SevenNet-l3i5 (machine-learned potential) run on Ta2Nb2TiN5 in C2/m finished: Voigt–Reuss–Hill shear modulus = 68.77 GPa, isotropic Young's modulus in the Voigt–Reuss–Hill (VRH) scheme = 190.2 GPa, ν (Hill average) = 0.383, polycrystalline P-wave velocity = 5.929 km s⁻¹, aggregate shear-wave velocity V_S = 2.579 km s⁻¹, θ_D^el = 393.7 K
rev-vdW-DF2 run on B2NP in P-6m2 finished: lowest optical phonon frequency at Γ (imaginary shown as negative) = -207.8 cm⁻¹
r²SCAN run on tetragonal Zn₄HfSiO₈ in I-4, #82 finished: ΔH_f = -2.28 eV per atom
LDA run on aluminum antimonide, using the GaSb cell parameters finished: calculated electronic band gap = 1.14 eV; vs experiment: unstrained AlSb (F-43m): band gap = 1.6 eV (300 K)
GGA-PBEsol run on ordered TiSnS₃.₅Se₀.₅, freestanding sheet, +0.8% uniaxial strain along the shortest lattice vector finished: electron work function = 6.09 eV
GGA-PBE run on orthorhombic Fe₃Co₂Ni in Cmmm, #65 finished: ΔH_f = -0.01 eV per atom
rSCAN run on GeCrTe₃, freestanding sheet, biaxially strained in plane by +0.8% finished: largest local magnetic moment (spin contribution) = 3.245 μ_B
GFN1-xTB (tight binding) run on Al3PAs2 in Cc finished: atomic volume = 21.5 A^3/atom
MACE-MPA-0 (machine-learned potential) run on monoclinic ordered Sn₀.₂₅Ge₀.₇₅Se₀.₅Te₀.₅ in C2/m, #12 finished: ΔH_f = -0.20 eV per atom
PET-MAD-S 1.6 (machine-learned potential) run on NaCl-type cupric oxide, P = 4 GPa finished: atomic volume = 9.0 A^3/atom; vs experiment: CuO (C2/c) at ambient pressure: volume = 10.13 Å³/atom (diffraction)
GGA-PBEsol run on PdNi2 in P-3m1, +2% uniaxial strain along [0001] (remark: doubtful: the run may have ended in a false, metastable or unconverged electronic or spin state) finished: magnetic moment = 0.00 Bohr magnetons per atom
MACE-MPA-0 (machine-learned potential) run on CoAgCu in P3m1 finished: C44 = 34.90 GPa, ν (Hill average) = 0.342, polycrystalline P-wave velocity = 4.429 km s⁻¹, aggregate shear-wave velocity V_S = 2.173 km s⁻¹, θ_D^el = 302.7 K
GGA-PBEsol run on FePb2TaO6 in C2/m finished: magnetic moment = 0.50 Bohr magnetons per atom
GGA-PBE run on trigonal InBNSb in P3m1, #156, (11-20) plane strained biaxially by -0.75% (remark: doubtful) finished: mean Fermi speed = 3.847 10⁵ m/s
r²SCAN run on MgCdGe in I-4m2 finished: DOS within ~0.2 eV of E_F = 0.437 states/eV per atom, mean Fermi speed = 8.405 10⁵ m/s
PW91+U run on Hg₂Ta₂O₇ pyrochlore (remark: doubtful) finished: hole effective mass (harmonic mean over directions) = 1.073 m0
PET-MAD-S 1.6+D3(BJ) (machine-learned potential) run on GaAlN2 in P3m1, +1.6% biaxial strain in the (0001) plane finished: atomic volume = 11.1 A^3/atom
GGA-PBEsol run on MoSSe, sheet, +1% biaxial strain in its plane finished: E(ε) − E(0) = 2.627 meV atom⁻¹, avg. in-plane σ_2D (tension > 0) = 1.526 N/m
r2SCANh run on trigonal vanadium(II) bromide in P-3m1, #164 (remark: not the ground state) finished: calculated electronic band gap = 3.33 eV
r2SCAN+D3(BJ) run on As in P4/mmm finished: mass per unit volume = 6.399 g/cm³, average nearest-neighbor distance = 2.684 Å, length of lattice vector a = 2.684 Å, lattice parameter c = 2.700 Å, minimum distance from As to any other atom = 2.684 Å; vs experiment: As (α, R-3m): density = 5.727 g/cm³ (293 K)
optB88-vdW run on rhombohedral tungsten ditelluride in R3m, #160 finished: bulk elastic modulus = 37 GPa
LDA run on monoclinic Li₂H₂OSe in Pm, #6 finished: ΔH_f = -1.21 eV per atom
r2SCAN+rVV10 run on orthorhombic YBi₂ in Cmce, #64 finished: DOS within ~0.4 eV of E_F = 0.356 states/eV per atom
LDA+U run on tetragonal BaPbHf₂O₆ in P4/mmm, #123 finished: atomic volume = 13.8 A^3/atom
SCAN run on lead chloride, freestanding sheet finished: CBM depth below vacuum = 4.24 eV
GGA-PBE run on InGaS₃, freestanding sheet (remark: doubtful) finished: CBM depth below vacuum = 5.99 eV
RPBE run on tetragonal CaAl₂TiO₆ in I-42m, #121 finished: hole effective mass (harmonic mean over directions) = 1.084 m0
MACE-MPA-0+D3(BJ) (machine-learned potential) run on tetragonal ordered Hf₀.₅Zr₀.₅O₂ in P-4m2, #115, -2% uniaxial strain parallel to [001] finished: E(ε) − E(0) = 4.364 meV atom⁻¹, uniaxial stress (tension positive) = -6.363 GPa
LDA run on cubic ordered InSb₀.₇₅P₀.₂₅ in P-43m, #215, +1.5% strain along [110], no Poisson relaxation finished: E(ε) − E(0) = 1.817 meV atom⁻¹, uniaxial stress (tension positive) = 1.255 GPa
PBE0 run on rock-salt silver bromide in Fm-3m, #225 finished: calculated smallest direct gap = 4.161 eV; vs experiment: AgBr (phase not stated): smallest direct gap = 4.44 eV (4.2 K, exciton peak plus binding energy, optical absorption)
GGA-PBEsol run on trigonal YGaAlN₃ in P3m1, #156 (remark: without LO-TO splitting) finished: highest Γ-point phonon frequency = 658 cm⁻¹
LDA run on tetragonal chromium nitride in I4/mmm, #139, (001) plane strained biaxially by -1.5% finished: calculated electronic band gap = 0.00 eV